Ag2SeO3 (P21/c): theory against experiment

Density. Measurements give 5.93 g/cm³ (298 K). Calculations give 6.13 g/cm³ with HSE06, 6.53 g/cm³ with r2SCAN and 6.75 g/cm³ with r2SCAN+rVV10.

Highest zone-center phonon (calculated without LO-TO splitting). In the lab it is 757 cm⁻¹ (powder, Raman). Calculations give 756 cm⁻¹ with r2SCAN.